Calculated properties

With SCAN+rVV10, we obtain for In2Ga3AlP2As4 (P1, no. 1) a heat of formation of -0.37 eV atom⁻¹. With SCAN, we obtain for TaSe2H (R3m, no. 160) (remark: doubtful: it includes the strain energy of another functional's geometry) a heat of formation of -0.79 eV atom⁻¹. Calculations on Ca7Be (P-6m2) with DFT-LDA (remark: doubtful: it includes the strain energy of another functional's geometry) yield a heat of formation of 0.28 eV atom⁻¹. Calculations on ScAuO3 (Cmmm, no. 65) with DFT (PBEsol) yield a heat of formation of -1.85 eV atom⁻¹. With r2SCAN meta-GGA, we obtain for In3AlP2N2 (Pmm2, no. 25) a heat of formation of -0.27 eV atom⁻¹. With r2SCAN+D3(BJ)-ATM, we obtain for Hf4ZrTiN4 (P2/m, no. 10) a heat of formation of -1.62 eV atom⁻¹. Calculations on TiAuAl2 (P4/mmm, no. 123) with r2SCAN+SOC yield a heat of formation of -0.57 eV atom⁻¹. Calculations on Ga2InAsS3 (Cm, no. 8) with SevenNet-0 (machine-learned potential) yield a heat of formation of -0.51 eV atom⁻¹. With r2SCAN+rVV10, we obtain for SnSc4Se7 (P-3m1, no. 164) a heat of formation of -1.65 eV atom⁻¹. Calculations on In5As4P (Imm2) with r2SCAN meta-GGA yield a heat of formation of -0.39 eV atom⁻¹. With DFT (PBEsol), we obtain for SrAl2Se4 (I422, no. 97) a heat of formation of -1.23 eV atom⁻¹. Calculations on MgZn3Si4As8 (P1, no. 1) with DFT (PBEsol) yield a heat of formation of -0.19 eV atom⁻¹. Calculations on cubic zirconium trialuminide with PET-OMat-S (machine-learned potential) yield a heat of formation of -0.47 eV atom⁻¹. Experimentally, ZrAl3 (I4/mmm) has a formation enthalpy of -196 kJ/mol (Knudsen effusion). With DFT (PBEsol), we obtain for InGaAlSbP4 (Pm) a heat of formation of -0.12 eV atom⁻¹. Calculations on Ti4GaSnN2 (P-6m2, no. 187) with DFT (PBEsol) yield a heat of formation of -1.28 eV atom⁻¹. Calculations on CuPt (P4/nmm) with r2SCAN meta-GGA yield a heat of formation of -0.11 eV atom⁻¹. With DFT (PBEsol), we obtain for HgCd4SSe4 (R3m, no. 160) a heat of formation of -0.50 eV atom⁻¹. With HSE06 hybrid DFT, we obtain for Al3P2Bi (P-4m2, no. 115) a heat of formation of -0.41 eV atom⁻¹. Calculations on Nb2IrCo5 (Amm2, no. 38) with HSE06 hybrid DFT yield a heat of formation of 0.16 eV atom⁻¹. Calculations on infinite-layer CaFeO2 (P4/mmm, no. 123) with DFT (PBEsol) yield a heat of formation of -2.08 eV atom⁻¹. With DFT-LDA, we obtain for BGa2As2Sb (P3m1, no. 156) a heat of formation of -0.06 eV atom⁻¹. With MACE-MPA-0 (machine-learned potential), we obtain for L21 TiPd2Sn a heat of formation of -0.60 eV atom⁻¹. Calculations on Ir2Al2Ge (P-3m1, no. 164) with HSE06 hybrid DFT yield a heat of formation of -0.72 eV atom⁻¹. Calculations on HfMoNi6 (P-6m2, no. 187) with r2SCAN meta-GGA yield a heat of formation of -0.24 eV atom⁻¹.